Simulation summary

At the LDA level, ScAlN<sub>2</sub> (space group Pna2<sub>1</sub>) (remark: doubtful: it includes the strain energy of another functional's geometry) shows a formation energy of -1.85 eV/atom. At the r2SCAN level, trisodium antimonide (Na<sub>3</sub>Sb) (space group Pmm2) (uniaxial strain ε = +0.8% along [010]) shows a lattice constant a of 3.446 Å, a lattice constant b of 5.455 Å, a lattice constant c of 6.049 Å, a density of 2.785 g/cm³, a mean distance to the nearest neighbour of 3.263 Å and a shortest distance from Na to its first shell of neighbours of 3.222 Å. In experiments on unstrained Na3Sb (Na3As type, P63/mmc), the density is 2.67 g/cm³. At the HSE06@PBE level, silicon dioxide (SiO<sub>2</sub>) (space group I4<sub>1</sub>/amd) shows a computed smallest direct gap of 8.720 eV. In the lab, SiO2 (P42/mnm) shows an optical gap of 8.75 eV (single crystal, 290 K, optical absorption threshold). At the PET-OMat-S+D3(BJ) (machine-learned potential) level, Rb2O6IBr (space group R3m) (+1% biaxial strain in the (10-10) plane) shows a volume of 18.9 Å³/atom. According to PBE, VNbCO (space group R3m) has a volume of 10.6 Å³/atom. At the GW (G₀W₀@PBE) level, In<sub>2</sub>PAs (space group P-4m2) shows a computed band gap of 0.60 eV. According to PBEsol, hafnium zirconate (HfZrO<sub>4</sub>) (space group P2<sub>1</sub>) has a formation energy of -3.63 eV/atom. At the PBEsol level, Sc3InN4 (space group C2/m) shows a density of 5.524 g/cm³, a mean distance to the nearest neighbour of 2.217 Å, a lattice constant a of 10.55 Å, a lattice constant b of 3.201 Å, a lattice constant c of 5.524 Å and a β of the conventional cell of 99.72 °. At the BLYP level, Ba<sub>2</sub>ZrTiO<sub>6</sub> (space group Fm-3m) shows a volume of 14.4 Å³/atom. According to r2SCAN, ZrMoCN (space group P3m1) (-3% uniaxial strain along [0001]) has a volume of 11.7 Å³/atom. At the PET-OMat-S (machine-learned potential) level, CoAu<sub>4</sub> (space group P-1) shows a bulk modulus of 136 GPa. At the BLYP level, Pt<sub>5</sub>SnPb (space group P4/mmm) shows a computed band gap of 0.00 eV.